{"compound": "ordered Hf₀.₅Ti₀.₅O₂", "space_group": "Pmc2₁, no. 26", "system": "V_Hf×, simulation box of 24 atoms", "method": "DFT-PBEsol", "calculated widest gap in the density of states around EF [eV]": 2.076, "calculated HOMO-LUMO gap [eV]": 0.484, "experimental value": "Hf0.5Ti0.5O2 (orthorhombic, Pbcn): optical gap = 3.42 eV (film, annealed, indirect allowed transition, XPS Hf:Ti 0.38:0.62, optical absorption)"}
{"compound": "Sc2InAl3N6", "space_group": "P31m", "system": "O substituting for N (next to 3 Al and 1 In), 1 in 18", "method": "DFT-PBE", "calculated widest gap in the density of states around EF [eV]": 1.817, "calculated HOMO-LUMO gap [eV]": 0.000}
{"compound": "ordered Ge₀.₇₅Si₀.₂₅O₂", "space_group": "C2, no. 5", "method": "DFT-PBE", "calculated widest gap in the density of states around EF [eV]": 3.863, "calculated HOMO-LUMO gap [eV]": 3.863}
{"compound": "Cs2PdC2", "space_group": "P-3m1", "system": "Ga substituting for C, 1 in 12", "method": "HSE06@PBE", "remark": "doubtful", "calculated widest gap in the density of states around EF [eV]": 0.912, "calculated HOMO-LUMO gap [eV]": 0.912}
{"compound": "AlB₅N₆", "space_group": "Cm, no. 8", "method": "HSE06@PBE", "calculated widest gap in the density of states around EF [eV]": 3.852, "calculated HOMO-LUMO gap [eV]": 3.852}
{"compound": "melilite-type Ba₂ZnGe₂O₇", "method": "HSE06@PBE", "calculated widest gap in the density of states around EF [eV]": 5.109, "calculated HOMO-LUMO gap [eV]": 5.109}
{"compound": "Ge3Si3N8", "space_group": "R3", "method": "DFT-PBE", "calculated widest gap in the density of states around EF [eV]": 2.833, "calculated HOMO-LUMO gap [eV]": 2.833}
{"compound": "ordered Sn₀.₅Si₀.₅O₂", "space_group": "P2₁, no. 4", "system": "N_O (site 1 of 4), 1 out of 16", "method": "DFT-r2SCAN", "calculated widest gap in the density of states around EF [eV]": 2.095, "calculated HOMO-LUMO gap [eV]": 2.095}
{"compound": "NaCl-type NaBr", "method": "DFT-PBEsol", "calculated widest gap in the density of states around EF [eV]": 4.059, "calculated HOMO-LUMO gap [eV]": 4.059, "experimental value": "band gap = 7.1 eV"}
{"compound": "Sc₂InN₃", "space_group": "I4/mmm, no. 139", "system": "Al_Sc, 1 out of 10", "method": "PBE0", "calculated widest gap in the density of states around EF [eV]": 2.486, "calculated HOMO-LUMO gap [eV]": 2.486}
{"compound": "ceria (CeO₂)", "space_group": "Fm3̄m, no. 225", "system": "Oᵢ×, simulation box of 24 atoms", "method": "DFT-PBE", "calculated widest gap in the density of states around EF [eV]": 1.653, "calculated HOMO-LUMO gap [eV]": 1.653, "experimental value": "undoped CeO2 (Fm-3m): band gap = 3.19 eV"}
{"compound": "Na₃Cl₂Br", "space_group": "P6̄m2, no. 187", "method": "DFT (LDA)", "calculated widest gap in the density of states around EF [eV]": 3.508, "calculated HOMO-LUMO gap [eV]": 3.508}
{"compound": "Mg₃Cd₂ZnSe₆", "space_group": "Cm, no. 8", "system": "P_Se (site 5 of 6), doped with 5.56% phosphorus", "method": "HSE03", "calculated widest gap in the density of states around EF [eV]": 1.633, "calculated HOMO-LUMO gap [eV]": 0.492, "total magnetic moment per cell [μ_B]": 1, "largest local magnetic moment (spin contribution) [μ_B]": 0.277}
{"compound": "HfSiC₂", "space_group": "Cm, no. 8", "system": "Sc_Hf (site 4 of 5), doped with 10% scandium", "method": "WC", "calculated widest gap in the density of states around EF [eV]": 0.687, "calculated HOMO-LUMO gap [eV]": 0.000}
{"compound": "ordered Al₀.₈₇₅In₀.₁₂₅P₀.₇₅As₀.₂₅", "space_group": "C2, no. 5", "system": "Ru_Al (site 4 of 4), 1 out of 14", "method": "B3LYP", "remark": "doubtful: the step to a band edge, which was taken from another method's bands, may not hold here", "calculated widest gap in the density of states around EF [eV]": 0.371, "calculated HOMO-LUMO gap [eV]": 0.000}
{"compound": "CdZn2Te3", "space_group": "P3m1", "method": "HSE06@PBE", "calculated widest gap in the density of states around EF [eV]": 1.596, "calculated HOMO-LUMO gap [eV]": 1.596}
{"compound": "ordered In₀.₆Al₀.₄As", "space_group": "R3m, no. 160", "system": "Hg_In (site 2 of 3), 1 out of 12", "method": "DFT-r2SCAN", "remark": "doubtful: the moment doesn't fit the electron count, so bands are partly filled on this k-mesh", "calculated widest gap in the density of states around EF [eV]": 0.418, "calculated HOMO-LUMO gap [eV]": 0.000}
{"compound": "moissanite-6H (SiC)", "method": "DFT (LDA)", "calculated widest gap in the density of states around EF [eV]": 2.057, "calculated HOMO-LUMO gap [eV]": 2.057, "experimental value": "band gap = 3.03 eV (6H, 300 K)"}
{"compound": "calcite-type AlBO₃", "space_group": "R3̄c, no. 167", "system": "P_O, doped with 4.17% phosphorus", "method": "DFT (LDA)", "calculated widest gap in the density of states around EF [eV]": 2.080, "calculated HOMO-LUMO gap [eV]": 0.654}
{"compound": "bütschliite K₂CaC₂O₆", "system": "Na_K, 1 out of 8", "method": "revPBE+D3(BJ)", "calculated widest gap in the density of states around EF [eV]": 4.427, "calculated HOMO-LUMO gap [eV]": 4.427}
{"compound": "AlB₄N₅", "space_group": "R3m, no. 160", "system": "Si_B (site 2 of 4), doped with 6.25% silicon", "method": "PW91", "calculated widest gap in the density of states around EF [eV]": 2.551, "calculated HOMO-LUMO gap [eV]": 0.000}
{"compound": "zinc-blende CdSe", "system": "Te_Se, 1 out of 16", "method": "PBEsol+D3(BJ)", "calculated widest gap in the density of states around EF [eV]": 0.606, "calculated HOMO-LUMO gap [eV]": 0.606, "experimental value": "undoped CdSe (sphalerite, F-43m): band gap = 1.7 eV (300 K, direct)"}
{"compound": "BiSb₃Te₆", "system": "V_Te× (site 6 of 6) in a sheet, simulation box of 20 atoms", "method": "PBEsol+D3(BJ)", "remark": "doubtful", "calculated widest gap in the density of states around EF [eV]": 0.336}
{"compound": "VAsO₅", "space_group": "Pmn2₁, no. 31", "method": "HSE03", "calculated widest gap in the density of states around EF [eV]": 2.860, "calculated HOMO-LUMO gap [eV]": 2.860}
{"compound": "Sr2SnS4", "space_group": "Ama2", "system": "neutral Sn vacancy, 28-atom cell", "method": "HSE03", "calculated widest gap in the density of states around EF [eV]": 1.937, "calculated HOMO-LUMO gap [eV]": 1.937}
{"compound": "GeAsSe", "system": "neutral Se vacancy in a sheet, 24-atom cell", "method": "DFT-HSE06", "calculated widest gap in the density of states around EF [eV]": 2.005, "calculated HOMO-LUMO gap [eV]": 2.005}
{"compound": "ordered W₀.₂₅Mo₀.₇₅S₂", "space_group": "Pmm2, no. 25", "system": "W_Mo× (site 3 of 3), simulation box of 24 atoms", "method": "PBE+D3(BJ)", "calculated widest gap in the density of states around EF [eV]": 0.775, "calculated HOMO-LUMO gap [eV]": 0.775}
{"compound": "CsLuS₂", "space_group": "P6₃/mmc, no. 194", "system": "V_S×, simulation box of 32 atoms", "method": "DFT-HSE06", "calculated widest gap in the density of states around EF [eV]": 1.492, "calculated HOMO-LUMO gap [eV]": 0.000}
{"compound": "BiInSe₃", "system": "nanosheet, -0.8% in-plane biaxial strain", "method": "DFT-r2SCAN", "calculated widest gap in the density of states around EF [eV]": 1.480, "calculated HOMO-LUMO gap [eV]": 1.480}
{"compound": "ordered Hf₀.₅Zr₀.₅SiO₄", "space_group": "C2/m, no. 12", "system": "V_O× (site 4 of 4), simulation box of 36 atoms", "method": "DFT-r2SCAN", "calculated widest gap in the density of states around EF [eV]": 2.000, "calculated HOMO-LUMO gap [eV]": 2.000}
{"compound": "BiSb₃SeTe₅", "space_group": "Cm, no. 8", "system": "Sb_Te× (site 2 of 5), simulation box of 30 atoms", "method": "PBE+D3", "calculated widest gap in the density of states around EF [eV]": 0.207}
{"compound": "In₂AlPAs₂", "space_group": "P3m1, no. 156", "method": "DFT-HSE06", "calculated widest gap in the density of states around EF [eV]": 1.136, "calculated HOMO-LUMO gap [eV]": 1.136}